Simulation summary

Measurements on unstrained TlCl (Pm-3m) find a band gap of 3.2 eV (single crystal, luminescence excitation spectra). When cubic TlCl in Fm-3m (+2.25% shear strain between [110] and [001]) is calculated with PBE, the computed band gap Eg is 2.50 eV.